| Formula | Symmetry | Theory | Bulk modulus [GPa] | measured |
|---|---|---|---|---|
| Ac4Co3MoO12 | P21/c, No. 14 | r²SCAN+U | 124 | - |
| LaPt3Au2 | R3m | DFT-r2SCAN | 162 | - |
| Ti2Mo2MnAlSi2 | I4/m, No. 87 | DFT-r2SCAN | 169 | - |
| Li2Zn11Ni9Al2O24 | P-3m1, No. 164 | r²SCAN+U | 192 | - |
| KBa4O4 | I4/m, No. 87 | DFT-r2SCAN | 46 | - |
| PbAl2Si2O8 | P-3, No. 147 | DFT-r2SCAN | 102 | PbAl2Si2O8 (monoclinic feldspar, C2/c): bulk modulus = 76.4 GPa (single crystal, 300 K, single-crystal XRD in diamond-anvil cell) |
| brucite-type Mn(OH)2 | - | r²SCAN+U+rVV10 | 58 | bulk modulus = 41 GPa (powder, neutron diffraction under pressure) |
| Li2MgSiTe4 | I-4, No. 82 | DFT-r2SCAN | 28 | - |
| PbNb8O21 | P2/c | DFT-r2SCAN | 116 | - |
| KSi18As6 | P-31m, No. 162 | DFT-r2SCAN | 36 | - |
| KNaZn2P2 | P-3m1, No. 164 | r²SCAN+rVV10 | 45 | - |
| SbTe2F6 | P-1, No. 2 | r²SCAN+rVV10 | 21 | - |
| Hf10TaNbSi20As4 | P-1, No. 2 | DFT-r2SCAN | 140 | - |
| Zr5Si3N | P63/mcm | DFT-r2SCAN | 158 | - |
| CsLiMg3(BF4)8 | P-3, No. 147 | DFT-r2SCAN | 5 | - |
| BeGaAlO4 | Pnma, No. 62 | DFT-PBEsol | 216 | - |
| Ba3BeO3(O2) | Pma2, No. 28 | DFT-PBEsol | 62 | - |
| Mn4Fe3Ga2 | P-1, No. 2 | DFT-r2SCAN | 104 | - |
| SrCaPb2O6 | Pmn21 | DFT-r2SCAN | 126 | - |
| K4AgBiSe | Imma, No. 74 | r²SCAN+rVV10 | 19 | - |
| Ti7Nb2N9 | R-3m, No. 166 | DFT-r2SCAN | 304 | - |
| Pt2B | Pnnm, No. 58 | DFT-r2SCAN | 241 | - |
| Sr8Ca7CrO16 | P-1, No. 2 | DFT-r2SCAN | 100 | - |
| Na2Mo3O10 | C2/c, No. 15 | DFT-r2SCAN | 32 | - |
| cubic BSb | - | r²SCAN+rVV10 | 107 | - |
| La2InO2 | I4/mmm, No. 139 | DFT-r2SCAN | 56 | - |
| SrSiN2 | I-42d, No. 122 | DFT-r2SCAN | 146 | - |
| RuIn15Sb16 | I-4m2, No. 119 | r²SCAN+rVV10 | 47 | - |
| RuMo2Te4 | P-1, No. 2 | r²SCAN+rVV10 | 47 | - |
| CrAs | P63/mmc, No. 194 | DFT-r2SCAN | 103 | - |
| Ti4WGe5Sb5 | P4/nmm, No. 129 | DFT-r2SCAN | 115 | - |
| Hg3MoTe2 | P-6m2, No. 187 | DFT-r2SCAN | 23 | - |